{"formula": "WMoSe2S2", "sg": "P3m1", "case": "4 + 4 superlattice", "xc": "GFN1-xTB (tight binding)", "remark": "doubtful: it relaxed to a cell whose proportions differ from the given one's by over 8%", "calculated bandgap [eV]": 0.48, "measured": "WMoSe2S2 (alloy, P63/mmc): optical gap = 1.74 eV (nanostructure, UV-Vis absorbance)"}
{"formula": "TaNbW2Ge2Si6", "sg": "Pc", "case": "2 + 2 superlattice", "xc": "PET-MAD-S 1.6 (machine-learned potential)", "mean atomic volume [Å^3/atom]": 14.3}
{"formula": "Cd2MgZnAs2I2", "sg": "Pm, no. 6", "case": "1/1 SL", "xc": "PBEsol", "mean atomic volume [Å^3/atom]": 31.3}
{"formula": "Mo4NiPtAg2", "sg": "Pmm2, no. 25", "case": "2/2 SL", "xc": "PBE", "mean atomic volume [Å^3/atom]": 15.4}